When rock-salt MgSe (Fm-3m) is calculated with the RPA on the bulk modulus (on r²SCAN's orbitals), the bulk modulus K calculated within the RPA is 70 GPa. Experiment gives MgSe (Fm-3m) a bulk modulus of 62.8 GPa (powder, energy-dispersive X-ray diffraction under pressure).